Computed values

Crystal; Space group; Method; Remark; Result; observed
Ni (nickel); -; EAM (force field); -; "Hill shear modulus 85.47 GPa; E_Hill 221.3 GPa; elastic stiffness coefficient c11 244.4 GPa; elastic stiffness coefficient c12 147.2 GPa; elastic stiffness coefficient c44 124.7 GPa; νH 0.295"; shear modulus 78 GPa (fcc), Young's modulus 207 GPa, C11 246.5 GPa (fcc), C12 152 GPa (fcc, single crystal), C44 118.5 GPa (298 K), Poisson's ratio 0.3 (fcc)
Y₂GaAlO₆; P6̄m2; SevenNet-l3i5 (machine-learned potential); -; "Hill shear modulus 71.66 GPa; E_Hill 188.0 GPa; elastic stiffness coefficient c11 231.9 GPa; elastic stiffness coefficient c12 114.5 GPa; elastic stiffness coefficient c13 141.8 GPa; elastic stiffness coefficient c33 243.8 GPa"; -
Cd₂Zn₃SeTe₄; R3m; Stillinger-Weber (force field); -; "Hill shear modulus 21.79 GPa; E_Hill 57.08 GPa; elastic stiffness coefficient c11 82.97 GPa; elastic stiffness coefficient c12 36.01 GPa; elastic stiffness coefficient c13 32.64 GPa; elastic stiffness coefficient c33 81.45 GPa"; -
rock-salt lanthanum phosphide; Fm3̄m; PET-OMat-S (machine-learned potential); -; "Hill shear modulus 40.35 GPa; E_Hill 101.3 GPa; elastic stiffness coefficient c11 154.9 GPa; elastic stiffness coefficient c12 26.32 GPa; elastic stiffness coefficient c44 29.27 GPa"; -
alpha-SnSe; Pnma; LDA; -; "Hill shear modulus 25.19 GPa; E_Hill 63.94 GPa; νH 0.269"; shear modulus 16 GPa (α), Young's modulus 26.4 GPa (ultrasonic pulse echo), Poisson's ratio 0.37 (ultrasonic pulse echo)
VSiC₂; P3m1; PET-MAD-S 1.6 (machine-learned potential); -; "Hill shear modulus 106.4 GPa; E_Hill 273.3 GPa; elastic stiffness coefficient c11 374.9 GPa; elastic stiffness coefficient c12 111.0 GPa; elastic stiffness coefficient c13 134.6 GPa; elastic stiffness coefficient c33 394.7 GPa"; -
Hf₃Si₃N₈; R3; PET-OMat-S (machine-learned potential); -; "Hill shear modulus 78.08 GPa; E_Hill 201.8 GPa; elastic stiffness coefficient c11 232.5 GPa; elastic stiffness coefficient c12 98.46 GPa; elastic stiffness coefficient c13 114.8 GPa; elastic stiffness coefficient c33 379.6 GPa"; -
Cd₃HgS₂Se₂; Pm; Stillinger-Weber (force field); -; "Hill shear modulus 31.74 GPa; E_Hill 80.58 GPa; νH 0.269; speed of sound (longitudinal, polycrystalline) 4.095 km s⁻¹; S-wave velocity of the polycrystalline material 2.300 km s⁻¹; θD from elastic constants 256.3 K"; -
BaPbZr₂O₆; P4/mmm; PBEsol; -; "Hill shear modulus 87.48 GPa; E_Hill 223.3 GPa; elastic stiffness coefficient c11 318.9 GPa; elastic stiffness coefficient c12 92.17 GPa; elastic stiffness coefficient c13 87.34 GPa"; -
BaHfO₂F₂; R3m; SevenNet-0 (machine-learned potential); -; "Hill shear modulus 27.21 GPa; E_Hill 75.77 GPa; elastic stiffness coefficient c11 137.3 GPa; elastic stiffness coefficient c12 120.1 GPa; elastic stiffness coefficient c13 88.15 GPa; elastic stiffness coefficient c33 186.8 GPa"; -
Sc₃Al₂GaN₆; R3; PET-OMAD-S (machine-learned potential); -; "Hill shear modulus 63.98 GPa; E_Hill 169.3 GPa; elastic stiffness coefficient c11 259.7 GPa; elastic stiffness coefficient c12 118.3 GPa; elastic stiffness coefficient c13 120.9 GPa; elastic stiffness coefficient c33 202.7 GPa"; -
Zn₆Se₅Te; P3m1; PET-OMat-S (machine-learned potential); -; "Hill shear modulus 24.92 GPa; E_Hill 64.54 GPa; elastic stiffness coefficient c11 87.72 GPa; elastic stiffness coefficient c12 38.99 GPa; elastic stiffness coefficient c13 29.11 GPa; elastic stiffness coefficient c33 103.0 GPa"; -
epsilon-iron monosilicide; P2₁3; PBE; -; "Hill shear modulus 139.5 GPa; E_Hill 345.1 GPa; elastic stiffness coefficient c11 380.0 GPa; elastic stiffness coefficient c12 137.3 GPa; elastic stiffness coefficient c44 153.1 GPa"; shear modulus 116.5 GPa (ultrasonic interferometry with synchrotron X-rays), Young's modulus 310 GPa, C11 316.7 GPa (single crystal, 300 K), C12 113 GPa (single crystal, 300 K), C44 125.2 GPa (single crystal, 300 K)
B1 yttrium nitride; -; SevenNet-l3i5 (machine-learned potential); -; "Hill shear modulus 105.9 GPa; E_Hill 258.9 GPa; elastic stiffness coefficient c11 285.4 GPa; elastic stiffness coefficient c12 90.13 GPa; elastic stiffness coefficient c44 111.9 GPa; νH 0.222"; -
HfVN₂; P6̄m2; SevenNet-0 (machine-learned potential); -; "Hill shear modulus 84.64 GPa; E_Hill 228.6 GPa; elastic stiffness coefficient c11 358.7 GPa; elastic stiffness coefficient c12 179.2 GPa; elastic stiffness coefficient c13 179.1 GPa; elastic stiffness coefficient c33 530.4 GPa"; -
Ga₃As₂Sb; I4̄m2; LDA; -; "Hill shear modulus 40.22 GPa; E_Hill 100.2 GPa; elastic stiffness coefficient c11 126.2 GPa; elastic stiffness coefficient c12 24.89 GPa; elastic stiffness coefficient c13 46.69 GPa; elastic stiffness coefficient c33 102.6 GPa"; -
trigonal selenium; -; LDA; -; "Hill shear modulus 25.27 GPa; E_Hill 62.41 GPa; νH 0.235"; shear modulus 6.46 GPa (gray), Young's modulus 23.4 GPa (hexagonal, isotropic average of single-crystal elastic constants, ultrasonics), Poisson's ratio 0.27 (trigonal, isotropic value calculated from elastic data)
MgZnO₂; R3m; PET-OMAD-S (machine-learned potential); -; "Hill shear modulus 42.78 GPa; E_Hill 115.6 GPa; elastic stiffness coefficient c11 207.3 GPa; elastic stiffness coefficient c12 102.0 GPa; elastic stiffness coefficient c13 82.68 GPa; elastic stiffness coefficient c33 213.1 GPa"; -
B2 YRh; Pm-3m; PET-OMat-S (machine-learned potential); -; "Hill shear modulus 43.59 GPa; E_Hill 115.1 GPa; elastic stiffness coefficient c11 189.6 GPa; elastic stiffness coefficient c12 65.03 GPa; elastic stiffness coefficient c44 34.22 GPa; νH 0.320"; -
Al₃BAs₄; P4̄3m; LDA; -; "Hill shear modulus 50.88 GPa; E_Hill 127.7 GPa; elastic stiffness coefficient c11 135.0 GPa; elastic stiffness coefficient c12 62.76 GPa; elastic stiffness coefficient c44 64.04 GPa"; -
MgZnPb₂Sb₄; I4̄; MACE-MPA-0 (machine-learned potential); -; "Hill shear modulus 8.90 GPa; E_Hill 24.89 GPa; elastic stiffness coefficient c11 46.72 GPa; elastic stiffness coefficient c12 35.30 GPa; elastic stiffness coefficient c13 37.77 GPa; elastic stiffness coefficient c33 51.77 GPa"; -
ZrPtSe₄; P2/m; PBE+D3(BJ); doubtful; "Hill shear modulus 22.88 GPa; E_Hill 57.83 GPa; νH 0.264"; -
ZrSi₂C₃; I4̄m2; PET-OMat-S (machine-learned potential); -; "Hill shear modulus 60.14 GPa; E_Hill 161.9 GPa; elastic stiffness coefficient c11 355.9 GPa; elastic stiffness coefficient c12 43.13 GPa; elastic stiffness coefficient c13 121.5 GPa; elastic stiffness coefficient c33 297.3 GPa"; -
Cs₂SrSnCl₆; P4/mmm; PET-OMAD-S (machine-learned potential); -; "Hill shear modulus 10.43 GPa; E_Hill 27.24 GPa; elastic stiffness coefficient c11 55.50 GPa; elastic stiffness coefficient c12 7.21 GPa; elastic stiffness coefficient c13 7.57 GPa; elastic stiffness coefficient c33 54.49 GPa"; -